{"compound": "α-titanium", "system": "biaxially strained by +2.4% in the (10-10) plane, cell otherwise fixed", "observed": "unstrained Ti (P63/mmc): band gap = 0 eV (a metal, no gap)", "method": "r2SCAN meta-GGA", "calculated band gap [eV]": 0.00}
{"compound": "tricalcium diarsenide", "space_group": "#164", "method": "PBE0", "calculated band gap [eV]": 2.05}